At the PBE level, HfMoNi (Imma) (remark: doubtful: it includes the strain energy of another functional's geometry) shows a formation energy per atom of -0.19 eV atom⁻¹.
According to WC, PdCd2 (I4/mcm, No. 140) has a formation energy per atom of -0.28 eV atom⁻¹.
At the LDA level, Sn2Ge5Se7 (C2/m, No. 12) (remark: doubtful: it includes the strain energy of another functional's geometry) shows a formation energy per atom of -0.25 eV atom⁻¹.
At the r2SCAN level, HfSiO4 (P-4m2, No. 115) (remark: doubtful: it includes the strain energy of another functional's geometry) shows a formation energy per atom of -2.89 eV atom⁻¹. Experiment gives HfSiO4 (I41/amd) a formation enthalpy of -2050 kJ/mol (powder, 298 K, drop solution calorimetry).
According to PBE, BaSn2S3 (Cmcm, No. 63) (remark: doubtful: it includes the strain energy of another functional's geometry) has a formation energy per atom of -0.57 eV atom⁻¹.
According to MACE-MPA-0+D3(BJ) (machine-learned potential), AlNbO4 (P-4m2) has a formation energy per atom of -2.76 eV atom⁻¹.
According to PET-OMat-S (machine-learned potential), AgPtCu (P3m1, No. 156) has a formation energy per atom of -0.05 eV atom⁻¹.
At the r2SCAN level, In3Ag5O4 (Cm, No. 8) (remark: doubtful: it includes the strain energy of another functional's geometry) shows a formation energy per atom of -0.32 eV atom⁻¹.
According to r2SCAN, MgCdIn4Se8 (F-43m) has a formation energy per atom of -0.81 eV atom⁻¹.
At the PBE+D3(BJ) level, TaReS3Se (P3m1) shows a formation energy per atom of -0.75 eV atom⁻¹.
According to PBE+U, Rb2NiSn2O6 (C222_1, No. 20) has a formation energy per atom of -1.73 eV atom⁻¹.
At the PBE level, ordered Hf0.25Ti0.75O2 (P2/m, No. 10) (remark: doubtful: it includes the strain energy of another functional's geometry) shows a formation energy per atom of -3.13 eV atom⁻¹.
According to r2SCAN, ordered Mg0.5Zn0.5O (C2/m, No. 12) (remark: doubtful: it includes the strain energy of another functional's geometry) has a formation energy per atom of -2.26 eV atom⁻¹.
At the PBE level, Pb4SSe2Te (Pmm2) (remark: doubtful: it includes the strain energy of another functional's geometry) shows a formation energy per atom of -0.48 eV atom⁻¹.
At the PBE+U level, Cd2FeGeO5 (P4/nmm, No. 129) shows a formation energy per atom of -1.68 eV atom⁻¹.
According to r²SCAN+D4, CdSe (Fm-3m, No. 225) (started as rocksalt) has a formation energy per atom of -0.66 eV atom⁻¹. Measurements on CdSe (P63mc) find a formation enthalpy of -136 kJ/mol.
According to PET-OMAD-S (machine-learned potential), La3SiI5 (P-1, No. 2) has a formation energy per atom of -1.30 eV atom⁻¹.
According to PBEsol, alpha-LiGaO2 has a formation energy per atom of -2.08 eV atom⁻¹.
According to PBE, Sr2MnReBi4 (I-4m2, No. 119) (remark: doubtful) has a formation energy per atom of -0.09 eV atom⁻¹.
According to vdW-DF-cx, HfNb3N4 (R-3m, No. 166) (remark: doubtful: it includes the strain energy of another functional's geometry) has a formation energy per atom of -1.60 eV atom⁻¹.
At the PBE+D3(BJ) level, Hg2PCl (P3m1, No. 156) shows a formation energy per atom of -0.12 eV atom⁻¹.
According to LDA, TiTaVSi6 (P2, No. 3) (remark: doubtful: it includes the strain energy of another functional's geometry) has a formation energy per atom of -0.61 eV atom⁻¹.
According to PBEsol, PbSiGe2 (P3m1, No. 156) has a formation energy per atom of 0.23 eV atom⁻¹.
At the MS2 level, ordered Si0.5Ge0.5 (P3m1, No. 156) shows a formation energy per atom of 0.04 eV atom⁻¹.
According to PET-MAD-S 1.6+D3(BJ) (machine-learned potential), HgZn2SeTe2 (Imm2) has a formation energy per atom of -0.48 eV atom⁻¹.
According to PET-OMat-S (machine-learned potential), In2GaBN4 (Cm) has a formation energy per atom of -0.03 eV atom⁻¹.
According to PET-OMAD-S (machine-learned potential), ZrN (P-6m2, No. 187) has a formation energy per atom of -1.57 eV atom⁻¹. Experiment gives ZrN (Fm-3m) a formation enthalpy of -365.5 kJ/mol (298 K).
At the PBE+D3(BJ) level, Y3InS3Se3 (R3m, No. 160) shows a formation energy per atom of -1.63 eV atom⁻¹.
According to RPBE, In2GaAlO6 (R3, No. 146) (remark: doubtful: it includes the strain energy of another functional's geometry) has a formation energy per atom of -1.73 eV atom⁻¹.
At the MACE-MPA-0 (machine-learned potential) level, FeRhNi2 (Fm-3m, No. 225) shows a formation energy per atom of 0.08 eV atom⁻¹.
According to r2SCAN, HfTa3Si4 (Pm) (remark: doubtful: it includes the strain energy of another functional's geometry) has a formation energy per atom of -0.52 eV atom⁻¹.
According to PBE, ScGe2SbTe5 (P3m1) (remark: doubtful: it includes the strain energy of another functional's geometry) has a formation energy per atom of -0.40 eV atom⁻¹.